DFT results

Q: What does HSE06 give for LaNiSi2(11-20) (R-3m) (7.8 Å thick film)?
A: The density of states N(E) averaged over approximately EF ± 0.2 eV is 0.257 states/eV per atom.

Task: estimate the MS-PBEl result for the (110) surface of Zr2TiCu (P4/mmm) (4.3 Å film).
Answer: electron work function 3.76 eV

Q: What does r2SCAN+D3(BJ)-ATM give for the neutral point defect V_{Al} (site 1 of 3) in YGaAl6N8 (P-42m) (periodic cell with 32 atoms) (remark: doubtful: the cell, or its vacuum, may be too small for this result)?
A: The calculated max. energy gap near EF is 1.206 eV and the calculated energy gap between occupied and unoccupied states is 0.705 eV.

Q: What does PBEsol give for the point defect Cd_{In} in BaCu2In (R-3m) (1 in every 8 substituted)?
A: The density of states N(E) averaged over approximately EF ± 0.4 eV is 0.550 states/eV per atom.

Q: What does LDA give for Ca2Ni4AlGa3 (C222) (remark: doubtful: it includes the strain energy of another functional's geometry)?
A: The enthalpy of mixing ΔH_mix from the I4/mmm end members CaNi2Ga2 and CaNi2Al2 is -0.343 meV per atom.

Q: What does PBEsol give for CaC2-type BaO2(1 0 0) (15.1 Å thick film)?
A: The ionization energy is 3.63 eV.

Experimentally, WIr (Pmma) has a volume of 14.78 Å³/atom (diffraction).
Task: estimate the r2SCAN result for WIr (Cmmm).
Answer: V/N 15.1 Å³ per atom

Q: What does r2SCAN+rVV10 give for Ti3TaCoAl5(1 1 0) (P4mm) (7.9 Å thick film)?
A: The electron work function is 4.26 eV.

Q: What does BLYP give for the point defect As_{S} (site 4 of 4) in weissbergite (TlSbS2) (P-1) (1 in every 16 substituted) (remark: doubtful: it includes the strain energy of another functional's geometry)?
A: The substitution energy is 1.80 eV.

Task: estimate the HSE06 result for Ba3SrNb2O9 (P-3m1).
Answer: calculated max. energy gap near EF 4.449 eV and calculated energy gap between occupied and unoccupied states 4.449 eV

Q: What does HISS give for Sc4BiTe3 (Pmm2)?
A: The calculated Eg is 0.00 eV.

Task: estimate the r2SCAN result for Ag2CdSnTe3Se (Cm).
Answer: V/N 32.4 Å³ per atom

Q: What does PBEsol give for the point defect Te_{W} in α-WO3 (P4/ncc) (1 in every 8 substituted) (remark: doubtful)?
A: The substitution energy is 5.86 eV.

Task: estimate the r2SCAN+SOC result for Au2CuZn4 (R-3m).
Answer: V/N 15.7 Å³ per atom

Task: estimate the r2SCAN result for the neutral point defect Zr_{Sb} (9-fold site) in Zr2GaSb3 (P-4m2) (pure-element reservoirs, 24-atom supercell).
Answer: E_f 2.57 eV

Q: What does EAM (force field) give for TiW4 (I4/m)?
A: The bulk modulus B0 is 246 GPa.

Task: estimate the r2SCAN result for Sc2HfGa (P4/mmm).
Answer: heat of formation -0.33 eV atom⁻¹

Task: estimate the mTASK result for CsInBr2(0 0 1) (C2/c) (16.7 Å thick film).
Answer: ionization energy 4.64 eV

Q: What does r2SCAN+SOC give for Zn substituting for Cu in BaMgCu2Si2 (P-3m1) (12.5% Zn)?
A: The density of states N(E) averaged over approximately EF ± 0.4 eV is 0.402 states/eV per atom.

Q: What does HSE06 give for Mg5Rh4In (P4/mmm)?
A: The density of states N(E) averaged over approximately EF ± 0.2 eV is 0.319 states/eV per atom.

Task: estimate the HSE06 result for a (100) thin film of YMnFeGe2 (about 8 Å thick, with chromium in place of the outermost manganese) (remark: doubtful).
Answer: electron work function 4.13 eV

Q: What does PBEsol give for Ag6TeO6(11-20) (R-3) (10.3 Å thick film)?
A: The E_vac − E_CBM is 4.86 eV.

Task: estimate the PBEsol result for the point defect Pb_{La} in LTO La2NiO4 (12.5% Pb doping) (remark: doubtful).
Answer: total spin moment ms of the cell 3.59 μ_B and maximum local spin moment 0.713 μ_B

Q: What does HSE06 give for Ti3Ir2NiIn2Al(0 1 0) (Amm2) (12.6 Å thick film)?
A: The calculated Eg is 0.00 eV.